DFT results

crystal  space group  case  functional  remark  result  expt.
Al4PAs3  Amm2  -  DFT (PBEsol)  -  incompressibility 76 GPa  -
diamond cubic Si  Fd-3m  (001) surface, 10.9 Å film, hydrogen-capped  DFT (PBEsol)  -  computed band gap Eg 1.08 eV  bulk Si (diamond structure, Fd-3m): band gap 1.1 eV (0 K)
YSc2In2N5  C2/m  -  r2SCAN meta-GGA  -  reciprocal of the direction-averaged inverse hole effective mass 0.680 m₀  -
Fe2PtPd(110) surface  Pmmm  6.5 Å thick  DFT (PBEsol)  -  magnetic moment per atom 1.70 μB per atom  -
cadmium germanium nitride  -  (11-20) surface slab, ~8 Å thick, indexed on the ordered crystal's axes, outermost Cd replaced by Hg  DFT-LDA  -  conduction band minimum below the vacuum level 5.37 eV  -
indium antimonide-I(110) surface  -  11.7 Å thick  LDA (VWN)  doubtful: it includes the strain energy of another functional's geometry  γ_surf 0.50 J/m²  -
PtAu4  R-3m  Pt-site Pb (Pb(Pt)), 1/7 substitution  rev-vdW-DF2  doubtful: it includes the strain energy of another functional's geometry  substitutional energy 0.73 eV  -
LiAg3  P6_3/mmc  neutral vacancy on the Li sublattice (V(Li)), 24-atom supercell at +3% equibiaxial strain parallel to (0001), Ag-rich growth conditions  PET-OMat-S (machine-learned potential)  -  E_f 0.78 eV  -
SbAs3  R3m  -  PET-OMat-S (machine-learned potential)  -  formation enthalpy 0.01 eV per atom  -
rock-salt sodium bromide  -  neutral vacancy on the Na sublattice (V(Na)), 32-atom supercell, Na-rich conditions  DFT-LDA  doubtful: it includes the strain energy of another functional's geometry  E_f 4.80 eV  -
Th3P4-type hafnium(IV) nitride  -  N-site O (O(N)), 1/16 substitution  DFT (PBE)  -  computed width of the largest electronic gap close to EF 1.144 eV; computed highest occupied to lowest unoccupied eigenvalue gap 0.000 eV  undoped Hf3N4 (I-43d): band gap 2.05 eV (soft X-ray absorption and emission spectroscopy)
rock-salt YS  Fm-3m  (001) surface, 5.5 Å film  DFT (PBEsol)  -  electron work function 2.73 eV  -